Formula, Symmetry, Case, Theory, Remark, Result, observed
BiSnCu2Au2, "Cmcm, #63", -, r²SCAN, doubtful, E − E(I4mm ordering) 2.274 meV per atom, -
C15 Mo2Zr, -, -, GGA-PBEsol, -, average DOS within approximately ±0.2 eV of the Fermi level 0.556 states/eV per atom, -
LiHS, "Pmc21, #26", -, TASK, -, theoretical band-gap energy 4.95 eV, -
Mo4Ti5, "P-3m1, #164", under biaxial strain of -2.4% in the (10-10) plane, r²SCAN, -, lattice parameter c 7.754 Å; mass density 7.316 g/cm³; average nearest-neighbour interatomic distance 2.480 Å; shortest Ti nearest-neighbour distance 2.463 Å; maximum distance from Ti to its first-shell neighbors 3.278 Å; strain along the (10-10) plane normal 2.615 %, -
Co4TiZr3Ge4, "Pm, #6", +2.4% [100] uniaxial strain, MACE-MPA-0 (machine-learned potential), -, cell volume per atom 15.4 Å3/atom, -
Al2In2PSb3, "R3m, #160", -, HSE, -, theoretical minimum direct energy gap 0.255 eV, -
Ni3S, "C2/m, #12", 15 GPa, TPSS, -, average DOS within approximately ±0.2 eV of the Fermi level 0.863 states/eV per atom, -
α-PbO, -, -, HSE, -, theoretical band-gap energy 2.41 eV, "band gap = 1.8 eV (tetragonal alpha-PbO (litharge), single crystal, reflectivity)"